1. tetragonal Ru₂Pd₂Be₃Al in P4/mmm, no. 123: DFT-r2SCAN V/N 12 Å³/atom
2. CsPd2Sb2 in C2/m: DFT-r2SCAN V/N 31 Å³/atom
3. Nb4ZnC3 in R-3m: DFT-r2SCAN V/N 13 Å³/atom
4. monoclinic BeW₂O₇ in C2, no. 5: DFT-r2SCAN V/N 14 Å³/atom
5. rhombohedral NaSn₂As₂ in R3̄m, no. 166: DFT-r2SCAN V/N 26 Å³/atom; vs measured: volume 25.55 Å³/atom (diffraction)
6. rhombohedral Cu₃TeS₃Br in R3m, no. 160: DFT-HSE06 V/N 21 Å³/atom
7. SrSn2Se3 in P-3m1: r2SCAN+rVV10 V/N 28 Å³/atom
8. trigonal BaGe₂B₂O₈ in P3̄c1, no. 165: DFT-PBEsol V/N 13 Å³/atom
9. tetragonal KAlTe₂ in I4/mcm, no. 140: DFT-r2SCAN V/N 33 Å³/atom
10. tetragonal Ni₂RhCdN in P4/mmm, no. 123: DFT-r2SCAN V/N 12 Å³/atom
11. monoclinic Ca(IO₃)₂ in P2₁, no. 4: BEEF-vdW V/N 19 Å³/atom; vs measured: Ca(IO3)2 (P21/c): volume 15.66 Å³/atom (diffraction)
12. trigonal CaHg₂P₂ in P3̄m1, no. 164: DFT-r2SCAN V/N 23 Å³/atom
13. tetragonal GaAlF₄ in P4/mmm, no. 123: r2SCAN+rVV10 V/N 13 Å³/atom
14. monoclinic Na₂BeCl₄ in Pc, no. 7: DFT-r2SCAN V/N 23 Å³/atom
15. trigonal Y₂O₂Se in P3̄m1, no. 164: r2SCAN+rVV10 V/N 17 Å³/atom
16. trigonal KTi₂TaS₆ in P3̄1m, no. 162: r2SCAN+rVV10 V/N 24 Å³/atom
17. monoclinic NaBeBO₃ in Cc, no. 9: r2SCAN+rVV10 V/N 12 Å³/atom
18. orthorhombic Cu₂PdGe in Pmmn, no. 59: DFT-r2SCAN V/N 13 Å³/atom
19. tetragonal Zr₅Ag₄ in I4/mmm, no. 139: DFT-r2SCAN V/N 20 Å³/atom
20. tetragonal Ti₂Cd in I4/mmm, no. 139: DFT-r2SCAN V/N 18 Å³/atom; vs measured: volume 18.36 Å³/atom (diffraction)
21. monoclinic Cs₂PoSe₃ in Cm, no. 8: r2SCAN+rVV10 V/N 37 Å³/atom
22. hexagonal Mg₆NiGa₂ in P6̄2m, no. 189: DFT-PBE V/N 19 Å³/atom
23. hexagonal KBa₂Pt₃Sb₃ in P6₃/mcm, no. 193: r2SCAN+rVV10 V/N 29 Å³/atom
24. tetragonal Na₂ZnBr₄ in I4̄2m, no. 121: r2SCAN+rVV10 V/N 33 Å³/atom; vs measured: Na2ZnBr4 (Pnma): volume 29.81 Å³/atom (diffraction)
25. tetragonal TiMoAl₆ in P4/mmm, no. 123: DFT-r2SCAN V/N 15 Å³/atom
26. tetragonal Ra₂SrCl₆ in I4/mmm, no. 139: r2SCAN+rVV10 V/N 33 Å³/atom
27. hexagonal ScCuSi in P6̄2m, no. 189: DFT-r2SCAN V/N 15 Å³/atom
28. tetragonal SrPd₂Cd₂ in I4/mmm, no. 139: DFT-r2SCAN V/N 23 Å³/atom
29. orthorhombic Th₃Ga in Cmcm, no. 63: DFT-PBE V/N 30 Å³/atom
30. orthorhombic BaGe in Cmcm, no. 63: r2SCAN+rVV10 V/N 32 Å³/atom; vs measured: volume 32.45 Å³/atom (diffraction)
31. orthorhombic Bi₂S₃ in Pnma, no. 62: r2SCAN+rVV10 V/N 25 Å³/atom
32. cubic ScZr in Pm3̄m, no. 221: DFT-r2SCAN V/N 24 Å³/atom